* orthorhombic Mo2NbO8V (space group Pmmm, #47), Bi_Mo (site 1 of 2), doped with 25% bismuth: GGA-PBE electronic density of states near the Fermi level (within about 0.4 eV) 0.545 states/eV per atom, spin polarization near the Fermi level 35.41 %, highest spin magnetic moment among all atomic sites 1.142 μ_B
* tetragonal LaMnSi (space group P4/nmm, #129): r²SCAN electronic density of states near the Fermi level (within about 0.4 eV) 0.657 states/eV per atom, spin polarization near the Fermi level -54.44 %, highest spin magnetic moment among all atomic sites 2.125 μ_B [lab value: ordered moment = 3.27 μB (for Mn, at 1.4 K, by neutron diffraction, on a polycrystal)]
* bcc iron: SCAN electronic density of states near the Fermi level (within about 0.4 eV) 0.827 states/eV per atom, spin polarization near the Fermi level 13.63 %, highest spin magnetic moment among all atomic sites 2.384 μ_B [lab value: ordered moment = 2.2 μB (for Fe, neutron scattering)]
* rhombohedral C5Hf8 (space group R-3m, #166): WC electronic density of states near the Fermi level (within about 0.4 eV) 0.412 states/eV per atom
* NiAl3 (space group P-6m2), Cu substituting for Ni, 25% Cu: DFT-LDA electronic density of states near the Fermi level (within about 0.4 eV) 0.405 states/eV per atom
* tetragonal indium bismuthide (InBi) (space group P4/nmm, #129): AM05 electronic density of states near the Fermi level (within about 0.4 eV) 0.330 states/eV per atom
* rhombohedral C2Zr3 (space group R-3c, #167), Hf_Zr, doped with 16.7% hafnium: MS2 electronic density of states near the Fermi level (within about 0.4 eV) 0.547 states/eV per atom
* cubic Co4NbTi (space group F-43m, #216), neutral Co_Nb, cell size N_atoms = 24: GGA-PBEsol electronic density of states near the Fermi level (within about 0.4 eV) 1.470 states/eV per atom, spin polarization near the Fermi level -15.99 %, highest spin magnetic moment among all atomic sites 1.180 μ_B
* monoclinic Co2Mn3Ni7 (space group P2/m, #10): GGA-PBEsol electronic density of states near the Fermi level (within about 0.4 eV) 1.288 states/eV per atom, spin polarization near the Fermi level 20.97 %, highest spin magnetic moment among all atomic sites 2.728 μ_B
* Li2Mg (space group Cmcm), neutral Mg vacancy, 36-atom cell: rSCAN electronic density of states near the Fermi level (within about 0.4 eV) 0.460 states/eV per atom
* IrAl5Cu (space group P-6m2), Au substituting for Al (site 6 of 6), 3.33% Au: GGA-PBE electronic density of states near the Fermi level (within about 0.4 eV) 0.373 states/eV per atom
* LiAl (space group R-3m), under +2% of biaxial strain in the (111) plane: r2SCAN+D3(BJ) electronic density of states near the Fermi level (within about 0.4 eV) 0.139 states/eV per atom
* B31 nickel monosilicide, Ga_Si, 1 out of 16: r2SCAN+rVV10 electronic density of states near the Fermi level (within about 0.4 eV) 0.246 states/eV per atom
* tetragonal Al4Ba (space group I4/mmm, #139), neutral Vac_Al (5-fold site), cell size N_atoms = 45: PBE+D3(BJ) electronic density of states near the Fermi level (within about 0.4 eV) 0.311 states/eV per atom
* hexagonal C2SiTi4Zn (space group P-6m2, #187), neutral Vac_Ti (site 1 of 2), cell size N_atoms = 32: GGA-PBE electronic density of states near the Fermi level (within about 0.4 eV) 0.578 states/eV per atom
* hexagonal Fe2Ta (space group P63/mmc, #194), Zn_Fe (site 2 of 2), doped with 12.5% zinc: GGA-PBEsol electronic density of states near the Fermi level (within about 0.4 eV) 1.091 states/eV per atom, spin polarization near the Fermi level 3.08 %, net spin magnetic moment per cell 8.175 μ_B, highest spin magnetic moment among all atomic sites 1.354 μ_B
* HfS2SeSn2Te3, ultrathin sheet: GGA-PBE electronic density of states near the Fermi level (within about 0.4 eV) 0.252 states/eV per atom
* hexagonal AlNiY (space group P-62m, #189), neutral Al_Ni (9-fold site), cell size N_atoms = 27: r²SCAN electronic density of states near the Fermi level (within about 0.4 eV) 0.640 states/eV per atom
* tetragonal AsCuPY (space group P4/nmm, #129), Pb_As, doped with 25% lead: DFT-LDA (remark: doubtful) electronic density of states near the Fermi level (within about 0.4 eV) 0.256 states/eV per atom
* BaTaS3 (space group P63/mmc): GGA-PBEsol (remark: doubtful) electronic density of states near the Fermi level (within about 0.4 eV) 0.262 states/eV per atom
* tetragonal Al3Ru2 (space group I4/mmm, #139): PW91 electronic density of states near the Fermi level (within about 0.4 eV) 0.310 states/eV per atom
* rhombohedral C4Nb3Zr (space group R-3m, #166): GGA-PBE electronic density of states near the Fermi level (within about 0.4 eV) 0.333 states/eV per atom
* trigonal CGeSi (space group P3m1, #156), neutral Si_C (next to 1 Ge and 3 Si), cell size N_atoms = 24: r²SCAN electronic density of states near the Fermi level (within about 0.4 eV) 0.184 states/eV per atom
* trigonal Al2Ga4N5P (space group P3m1, #156), O_N (site 5 of 5), doped with 5% oxygen: GGA-PBE electronic density of states near the Fermi level (within about 0.4 eV) 0.081 states/eV per atom
* TaNbAsP (space group Imm2): GGA-PBEsol electronic density of states near the Fermi level (within about 0.4 eV) 0.224 states/eV per atom
* hexagonal C2MoTa (space group P-6m2, #187), O_C, 1 out of 24: GGA-PBE electronic density of states near the Fermi level (within about 0.4 eV) 0.460 states/eV per atom
* trigonal PtSTe (space group P3m1, #156), Sb_S, doped with 25% antimony: r2SCAN+rVV10 electronic density of states near the Fermi level (within about 0.4 eV) 0.251 states/eV per atom
* trigonal Al6N5P (space group P3m1, #156), neutral Vac_Al (site 1 of 6), cell size N_atoms = 36: GGA-PBE (remark: doubtful) electronic density of states near the Fermi level (within about 0.4 eV) 0.160 states/eV per atom
* TaNb3AsP3 (space group Pmm2), neutral Nb vacancy (next to 4 As and 2 P), 32-atom cell: GGA-PBE electronic density of states near the Fermi level (within about 0.4 eV) 0.406 states/eV per atom
* hexagonal Ba3LiO9Ru2 (space group P63/mmc, #194): revPBE (remark: not the ground state) electronic density of states near the Fermi level (within about 0.4 eV) 0.734 states/eV per atom, highest spin magnetic moment among all atomic sites 0.003 μ_B
* SnGeTe3Se, sheet: GGA-PBE electronic density of states near the Fermi level (within about 0.4 eV) 0.635 states/eV per atom
* rhombohedral ordered In0.25Ga0.75P0.25Sb0.75 (space group R3m, #160): r²SCAN electronic density of states near the Fermi level (within about 0.4 eV) 0.031 states/eV per atom